Computed values

| compound | space group | system | functional | remark | V/N [Å^3/atom] | experiment |
|---|---|---|---|---|---|---|
| Al2MgCSi | P3m1 | at a pressure of 3 GPa | r²SCAN | - | 14.6 | - |
| GeSn2C3 | P3m1 | - | rev-vdW-DF2 | - | 15.3 | - |
| TiSnPb2S6 | Amm2 | at a pressure of 4 GPa | PBEsol | - | 22.0 | - |
| ordered AlSb0.25As0.5P0.25 | P-42m | - | PET-OMat-S (machine-learned potential) | - | 24.4 | - |
| ordered Cd0.5Zn0.5WO4 | P2 | -1.5% uniaxial strain parallel to [010] | PET-OMat-S (machine-learned potential) | - | 12.4 | - |
| Au2Sc3CsTe6 | C2/m | +0.75% uniaxial strain parallel to [010] | SevenNet-0 (machine-learned potential) | - | 31.5 | - |
| ordered ZnSn0.5Ge0.5O3 | R3 | -1.2% (0001) biaxial strain | rigid-ion Morse (force field) | - | 10.3 | - |
| HfNiGe | F-43m | +1% biaxial strain in the (001) plane | PBEsol | - | 16.3 | - |
| ordered In0.625Ga0.375P0.375Sb0.625 | Pm | -1.2% (100) biaxial strain | r²SCAN | - | 28.7 | - |
| γ-copper(I) iodide | - | - | MACE-MPA-0 (machine-learned potential) | - | 28.2 | volume 27.74 Å³/atom (diffraction) |
| InGa2SbBi2 | P3m1 | - | PBEsol | - | 32.7 | - |
| ordered Ge0.5Si0.5O2 | Cmmm | +1.2% uniaxial strain parallel to [001] | rigid-ion Morse (force field) | - | 8.9 | - |
| Sc3Y2N5 | R-3m | - | PBE | - | 12.8 | - |
| WAl5 | P6322 | -0.8% uniaxial strain along [0001] | LDA | - | 14.8 | - |
| Ce2CoAgIn | Pmc21 | -1% biaxial strain in the (100) plane | MACE-MPA-0 (machine-learned potential) | - | 22.7 | - |
| ZrGeSi2O8 | Imm2 | - | SevenNet-l3i5+D3(BJ) (machine-learned potential) | - | 9.6 | - |
| rock salt germanium selenide | Fm-3m | - | r²SCAN+SOC | - | 22.2 | GeSe (Pnma): volume 22.57 Å³/atom (diffraction) |
| WNbO5 | I4mm | at a pressure of 20 GPa | PBEsol | - | 13.4 | - |
| MgSnO2 | P4mm | - | rev-vdW-DF2 | - | 16.5 | - |
| Au4V | I4/m | - | PBE | not the ground state | 17.2 | - |
| SnSTe | P3m1 | - | LDA | - | 25.4 | - |
| Ge2BiSbTeSe4 | Cm | -3.6% biaxial strain in the (100) plane | PBE | - | 28.3 | - |
| MgInAlO4 | R3m | at 1.5 GPa | MACE-MPA-0 (machine-learned potential) | - | 11.4 | - |
| magnesium metagermanate (MgGeO3) | R32 | at a pressure of 2 GPa | rigid-ion Morse (force field) | - | 9.7 | MgGeO3 (C2/c) at ambient pressure: volume 10.88 Å³/atom (293 K, diffraction) |
| CuAu-I ordered In0.5Ga0.5As | P-4m2 | - | PBE | - | 26.8 | - |
| gallium(II) sulfide (GaS) | I4/mcm | at a pressure of 2 GPa | LDA | - | 18.6 | GaS (P63/mmc) at ambient pressure: volume 21.57 Å³/atom (diffraction) |
| In3Ga3N4As2 | P3m1 | +0.75% uniaxial strain along [0001] | PET-MAD-S 1.6 (machine-learned potential) | - | 16.9 | - |
| ordered HfSe0.75S1.25 | Cm | - | PET-OMAD-S+D3(BJ) (machine-learned potential) | - | 21.2 | - |
| CuAu-ordered GaP0.5As0.5 | P-4m2 | -2% (001) biaxial strain | PBEsol | - | 20.8 | - |
| Pt2Ge | P63/mmc | at a pressure of 6 GPa | PET-OMat-S (machine-learned potential) | - | 15.4 | - |
| NiCoGe2 | Pmn21 | -1% (001) biaxial strain | PBE | - | 13.4 | - |
| yttrium monotelluride (YTe) | P-6m2 | +1.5% (0001) biaxial strain | SCAN | - | 30.1 | unstrained YTe (Fm-3m): volume 28.30 Å³/atom (diffraction) |